| crystal | space group | case | experiment | method | remark | result |
|---|---|---|---|---|---|---|
| Mg2SSe | P3m1 | - | - | PBEsol | - | V/N 24.3 Å³/atom |
| Y<sub>2</sub>ScAlO<sub>6</sub> | #123 | - | - | SevenNet-l3i5 (machine-learned potential) | without LO-TO splitting | highest Γ-point phonon frequency 792 1/cm |
| Pt3Hg3Ga2 | Pm | - | - | PET-OMat-S (machine-learned potential) | - | V/N 20.9 Å³/atom |
| Ca3Ag3PAs2 | P-6 | +2.4% biaxial strain in the (0001) plane, other dimensions held | - | PBEsol | - | ΔE vs. the undeformed cell 11.33 meV/atom; average in-plane stress (tensile positive) 3.558 GPa |
| Ru<sub>2</sub>Rh | #15 | - | - | PET-OMat-S (machine-learned potential) | - | V/N 13.8 Å³/atom |
| Ni<sub>2</sub>Cu<sub>3</sub>Al<sub>3</sub> | #12 | +3% biaxial strain in the (010) plane | - | r2SCAN+rVV10 | - | density of states N(E) averaged over approximately E<sub>F</sub> ± 0.2 eV 0.322 states/eV per atom |
| CuCl<sub>2</sub> | #164 | - | CuCl2 (C2/m): ordered moment 0.5 μB (for Cu, at 2 K, by neutron diffraction, on a powder) | PBE+D3 | - | density of states N(E) averaged over approximately E<sub>F</sub> ± 0.2 eV 1.192 states/eV per atom; average v<sub>F</sub> 1.310 10⁵ m/s; spin polarisation in the vicinity of the Fermi level -97.60 %; highest spin moment of any atom 0.530 μB |
| Zr<sub>2</sub>CN | #123 | +3% uniaxial strain along [001] | - | LDA | - | wavenumber of the lowest-lying optical phonon at the Brillouin zone centre (negative if imaginary) 210.6 1/cm |
| NbNiSi | #216 | - | - | LDA | - | wavenumber of the lowest-lying optical phonon at the Brillouin zone centre (negative if imaginary) 271.7 1/cm |
| zinc-blende GaAs | - | +3% shear strain between [110] and [001] | unstrained GaAs (F-43m): highest zone-centre phonon 269 cm⁻¹ (far-infrared ellipsometry) | PBEsol | without LO-TO splitting | highest Γ-point phonon frequency 267 1/cm |
| ordered MgGe<sub>0.5</sub>Si<sub>0.5</sub>O<sub>3</sub> | #146 | -2% biaxial strain in the (0001) plane | - | PBEsol | - | V/N 9.0 Å³/atom |
| AlB<sub>3</sub>N<sub>4</sub> | #44 | at 1.5 GPa | - | PBE+D3(BJ) | - | V/N 9.8 Å³/atom |
| ScFeGe | P-62m | +0.5% biaxial strain in the (10-10) plane | - | PBE | - | V/N 16.1 Å³/atom |
| ordered Hf<sub>0.25</sub>Zr<sub>0.25</sub>Ti<sub>0.5</sub>S<sub>2</sub> | #6 | -3.6% biaxial strain in the (001) plane | - | GFN1-xTB (tight binding) | doubtful: it relaxed to a cell whose proportions differ from the given one's by over 8% | V/N 17.8 Å³/atom |
| simple cubic Sb | - | - | - | LDA | doubtful | density of states N(E) averaged over approximately E<sub>F</sub> ± 0.2 eV 0.489 states/eV per atom; ΔE relative to R-3m 60.63 meV/atom |
| TlNbO<sub>4</sub> | #65 | - | - | MACE-MPA-0 (machine-learned potential) | without LO-TO splitting | highest Γ-point phonon frequency 689 1/cm |
| CaLi<sub>9</sub>Co<sub>2</sub> | #191 | - | - | LAK | - | net spin moment 0.30 Bohr magnetons per atom |
| Pb2TiTaO6 | P4/mmm | +0.8% uniaxial strain along [110] | - | PBE | - | computed energy band gap 0.00 eV |
| ordered Cd<sub>0.5</sub>Hg<sub>0.5</sub>S<sub>0.5</sub>Se<sub>0.5</sub> | #160 | - | - | PET-MAD-S 1.6 (machine-learned potential) | - | V/N 27.5 Å³/atom |
| Na<sub>4</sub>Fe<sub>3</sub>ZnAs<sub>4</sub> | #25 | - | - | WC | - | net spin moment 0.64 Bohr magnetons per atom |
| 2H-TaS<sub>2</sub> | #194 | at 6 GPa | - | optB88-vdW | - | wavenumber of the lowest-lying optical phonon at the Brillouin zone centre (negative if imaginary) 26.80 1/cm |
| ordered In<sub>0.5</sub>Al<sub>0.5</sub>As<sub>0.5</sub>Sb<sub>0.5</sub> | #25 | - | - | mBJ | - | computed energy band gap 0.83 eV |
| LaYPt<sub>4</sub>Si<sub>4</sub> | #65 | - | - | PBEsol | - | V/N 17.8 Å³/atom |
| Nb4As3P | Cm | - | - | r²SCAN | - | lattice parameter along the a axis 12.18 angstrom; length of lattice vector b 3.433 angstrom; unit cell dimension c 6.848 angstrom; ρ 7.582 g cm⁻³; mean nearest-neighbour (NN) spacing 2.577 angstrom |